Calculated properties

compound; space group; system; theory; remark; result; expt.
Co2NiAg; #123; iron substituting for nickel, 1 out of 8; DFT (PBEsol); -; "lattice constant a 3.588 Å; lattice constant c 3.737 Å; mean distance from the doped site to its 12 nearest neighbours 2.568 Å; change in volume per atom 0.233 %"; -
Na2HOBr; P21/m; neutral Na vacancy (4-fold site), 30-atom cell; hybrid DFT (HSE06); -; "theoretical widest gap near the Fermi level 4.660 eV; theoretical gap between filled and empty levels 0.000 eV; largest spin moment on one atom 0.180 μB"; -
Ta4Pt; #87; (100) face, thickness t = 7.1 Å; hybrid DFT (HSE06); -; theoretical band gap 0.0 eV; -
CdHgSnSiP4; #40; -; PBE0; doubtful: it includes the strain energy of another functional's geometry; energy of mixing from Hg2SnSiP4 and Cd2SnSiP4 in the Ama2 structure -2.368 meV/atom; -
Mo7RuN8; #156; neutral interstitial hydrogen atom, 32-atom host supercell, chemical potentials taken from the elemental phases; DFT (r2SCAN); -; formation energy 1.8 eV; -
trigonal silver fulminate (AgNCO); -; zinc substituting for silver, 1 out of 6; DFT (PBEsol); -; substitution energy 0.4 eV; -
SnGe3STeSe2; #6; -; SevenNet-l3i5 (machine-learned potential); doubtful: the cell and its end members may not have kept one structure; energy of mixing from SnGe3STe3 and SnGe3SSe3 in the Pm structure -5.705 meV/atom; -
Ti3HfCN3; #38; neutral nitrogen-site vacancy (next to 1 Hf and 5 Ti), calculated in a cell of 32 atoms; DFT (PBEsol); -; density of states within about 0.4 eV of the Fermi level 0.360 states/eV per atom; -
CuHg2GaTe4; #121; silver substituting for copper, 1 out of 4; MS0; doubtful: it includes the strain energy of another functional's geometry; substitution energy -0.1 eV; -
beta-lithium orthotantalate; -; ruthenium substituting for tantalum, 1 out of 4; vdW-DF2; doubtful; theoretical widest gap near the Fermi level 1.965 eV; undoped Li3TaO4 (C2/c): smallest direct gap = 4.85 eV (diffuse reflectance)
CoPdNi10; #44; neutral palladium antisite on the nickel site (site 6 of 7), calculated in a cell of 36 atoms; DFT (r2SCAN); -; "density of states within about 0.4 eV of the Fermi level 1.314 states/eV per atom; spin polarisation near the Fermi level -77.60 %; net spin moment of the cell 28.32 μB; largest spin moment on one atom 2.074 μB"; -
Sr2Ag; #62; (100) face, thickness t = 8.8 Å; DFT (r2SCAN); -; work function 2.6 eV; -
Ca3Y; #129; (001) face, thickness t = 21.5 Å; hybrid DFT (HSE06); -; density of states within about 0.2 eV of the Fermi level 0.990 states/eV per atom; -
HfZr2Cu; #123; (110) face, thickness t = 4.4 Å; optB88-vdW; doubtful: it includes the strain energy of another functional's geometry; surface energy 1.7 J/m²; -
Hf2SSe3; -; neutral Se vacancy (site 2 of 3) in a sheet, 36-atom cell; HSE12; -; electron affinity 4.5 eV; -
KNaTeBr6; #149; -; DFT (PBEsol); -; mean electron effective mass 1.37 electron masses; -
CsCNSe; #62; -; DFT (PBEsol); -; theoretical smallest direct gap 3.731 eV; -
W3VS6Se2; #44; phosphorus substituting for sulfur (next to 3 W), 1 out of 12; DFT (r2SCAN); doubtful: it includes the strain energy of another functional's geometry; substitution energy 1.9 eV; -
Mg2CdZn3S6; #8; -; DFT (PBEsol); doubtful: it relaxed to a cell whose proportions differ from the given one's by over 8%; "theoretical widest gap near the Fermi level 2.089 eV; theoretical gap between filled and empty levels 2.089 eV"; -
copper aluminum ditelluride (CuAlTe2); #122; -; PBE0; -; volume 28 Å³ per atom; -
nickel germanide (NiGe); #191; (10-10) face, thickness t = 10.0 Å; DFT (PBEsol); -; work function 4.7 eV; -
AlPO4; Cmcm; Ge substituting for P, 1 in 8; DFT (r2SCAN); -; "theoretical widest gap near the Fermi level 5.419 eV; theoretical gap between filled and empty levels 0.000 eV"; undoped AlPO4 (phase not stated): optical gap = 8.1 eV
WNi3Zn2; #123; (101) face, thickness t = 5.1 Å; MS0; -; density of states within about 0.2 eV of the Fermi level 0.761 states/eV per atom; -
Sc3Co2Pd; P4/mmm; neutral Co-on-Pd antisite, 24-atom cell; DFT (PBEsol); -; "density of states within about 0.4 eV of the Fermi level 0.550 states/eV per atom; spin polarisation near the Fermi level 12.90 %; net spin moment of the cell 3.088 μB; largest spin moment on one atom 0.613 μB"; -
NaLiMnI3Br; #1; -; vdW-DF-C09; doubtful; mean electron effective mass 6.40 electron masses; -
Pd3NiGe4; Pm; Sn substituting for Ge (next to 2 Ge, 2 Ni and 4 Pd), 1 in 16; hybrid DFT (HSE06); -; density of states within about 0.4 eV of the Fermi level 0.236 states/eV per atom; -
Cd8S5Te3; #8; -; hybrid DFT (HSE06); -; "theoretical widest gap near the Fermi level 0.803 eV; theoretical gap between filled and empty levels 0.803 eV"; -
La2Cu4Ga3Sn; #115; neutral tin antisite on the gallium site (4-fold site), calculated in a cell of 30 atoms; DFT (r2SCAN); -; density of states within about 0.4 eV of the Fermi level 0.496 states/eV per atom; -
SrRhBi; #11; (010) face, thickness t = 4.5 Å; optB88-vdW; doubtful: it includes the strain energy of another functional's geometry; surface energy 0.9 J/m²; -
Cu2Zn3HgB2Se8; C2; -; DFT (r2SCAN); -; "density 6.000 g/cm³; mean distance to the nearest neighbour 2.230 Å; lattice constant a 7.842 Å; lattice constant b 10.59 Å; lattice constant c 7.843 Å; β of the conventional cell 90.00 °"; -
ScZrP2; #166; tantalum substituting for zirconium, 1 out of 7; DFT (r2SCAN); -; density of states within about 0.4 eV of the Fermi level 0.367 states/eV per atom; -
KCaBiI6; P312; (11-20) surface, 11.8 Å film; HSE12s; -; electron affinity 4.2 eV; -